At the PET-MAD-S 1.6 (machine-learned potential) level, TaNbW₂ intermetallic (Fm3̄m, cubic) shows a volume of 16.9 Å³/atom.
At the PBEsol level, the nickel cobalt germanide NiCo₄Ge₂ (R3̄m, rhombohedral) ((0001) biaxial strain, ε = +1.5%) shows a volume of 12.0 Å³/atom.
At the WC level, the copper strontium tin selenide Cu₂SrSnSe₄ (I4̄2m, tetragonal) (remark: doubtful: it relaxed to a cell whose proportions differ from the given one's by over 8%) shows a volume of 24.5 Å³/atom.
According to SevenNet-l3i5 (machine-learned potential), 4H-Ge (P6₃/mmc, hexagonal) has a volume of 23.8 Å³/atom. As measured, Ge (Fd-3m) has a volume of 22.64 Å³/atom (298 K, diffraction).
According to PET-OMat-S (machine-learned potential), the potassium thallium iodide KTlI₂ (R3̄m, rhombohedral) (under 8 GPa pressure) has a volume of 33.2 Å³/atom.
At the AM05 level, the chromium nitride Cr₂N (P4₂/mnm, tetragonal) shows a volume of 9.5 Å³/atom. As measured, Cr2N (P-31m) has a volume of 9.97 Å³/atom (diffraction).
At the OFR2 level, the neptunium rhodium silicide NpRh₂Si₂ (I4/mmm, tetragonal) shows a volume of 16.2 Å³/atom.
At the TM level, NaCl-type SnTe shows a volume of 31.0 Å³/atom. Experiment gives it a volume of 31.55 Å³/atom (diffraction).
At the PBEsol level, chalcopyrite As₂SiZn (I4̄2d, tetragonal) ((110) biaxial strain, ε = -3.6%) shows a volume of 20.4 Å³/atom.
At the BEEF-vdW level, the plutonium indium silicide Pu₂InSi (P4/mmm, tetragonal) (remark: not the ground state) shows a volume of 24.1 Å³/atom.
At the HSE06 level, CLaRu₂Si₂Y (Cm, monoclinic) shows a volume of 17.6 Å³/atom.
At the r2SCAN+rVV10 level, the zirconium vanadium platinum selenide Zr₂V₂PtSe₁₀ (P3m1, trigonal) shows a volume of 22.8 Å³/atom.
At the HSE06 level, Ta₂Pd₂AlIn intermetallic (P4̄m2, tetragonal) shows a volume of 18.8 Å³/atom.
According to PBEsol, CaIn2SiO6 (Cc) (at 2 GPa) has a volume of 12.7 Å³/atom.
According to r2SCAN, NbWCo₃ intermetallic (Cc, monoclinic) has a volume of 12.8 Å³/atom.
According to SevenNet-0+D3(BJ) (machine-learned potential), MgCdTe2 (P1) (Cm order with 58% unlike pairs) has a volume of 33.9 Å³/atom.
At the MACE-MPA-0 (machine-learned potential) level, Ni₂AuSn intermetallic (F4̄3m, cubic) shows a volume of 15.3 Å³/atom.
At the HSE06 level, Ti₂RuNiBi₂ intermetallic (I4̄2d, tetragonal) shows a volume of 19.0 Å³/atom.
According to PBEsol+SOC, the tungsten gallium bromide WGaBr₆ (F4̄3m, cubic) has a volume of 31.3 Å³/atom.
According to SCAN+rVV10, Y₄AuHg intermetallic (P4/mmm, tetragonal) has a volume of 27.1 Å³/atom.
At the PBEsol level, the gadolinium gold aluminum germanide GdAuAl₄Ge₂ (R3̄m, rhombohedral) shows a volume of 19.6 Å³/atom.
At the r2SCAN level, Cr2Ti3O8 (C2/m) shows a volume of 10.4 Å³/atom.
At the r2SCAN level, Hf₂Pt₂GaBi intermetallic (Pmm2, orthorhombic) shows a volume of 20.9 Å³/atom.
At the HSE06 level, Al₂AsBiH₂Rb₂ (Pm, monoclinic) ([010] axis strained uniaxially by -1.6%) shows a volume of 25.9 Å³/atom.
According to r2SCAN, the titanium cobalt silicide TiCoSi (Pnma, orthorhombic) ((001) biaxial strain, ε = -2.4%) has a volume of 12.4 Å³/atom.
At the PET-OMAD-S (machine-learned potential) level, As₄Te₃ (R3̄m, rhombohedral) ((0001) biaxial strain, ε = +1.6%) shows a volume of 25.2 Å³/atom.
At the r2SCAN level, the lanthanum manganese palladium antimonide LaMnPdSb₂ (P4/nmm, tetragonal) shows a volume of 23.8 Å³/atom.
According to rev-vdW-DF2, Hf₃S₇SeSn (P3m1, trigonal) has a volume of 22.6 Å³/atom.
According to MACE-MPA-0 (machine-learned potential), the zirconium vanadium carbide ZrV₂C (Cmcm, orthorhombic) has a volume of 12.9 Å³/atom.
According to optB88-vdW, CoSn₂ intermetallic (I4/mcm, tetragonal) ([001] axis strained uniaxially by -2.25%) has a volume of 18.8 Å³/atom. When unstrained CoSn2 (I4/mcm) is measured, the volume is 18.42 Å³/atom (diffraction).
At the r2SCAN+rVV10 level, Ti2PdNiSi4 (Pm) (-2.4% uniaxial strain along [010]) shows a volume of 13.6 Å³/atom.
According to r2SCAN+D4, Kr (Im3̄m, cubic) has a volume of 46.9 Å³/atom.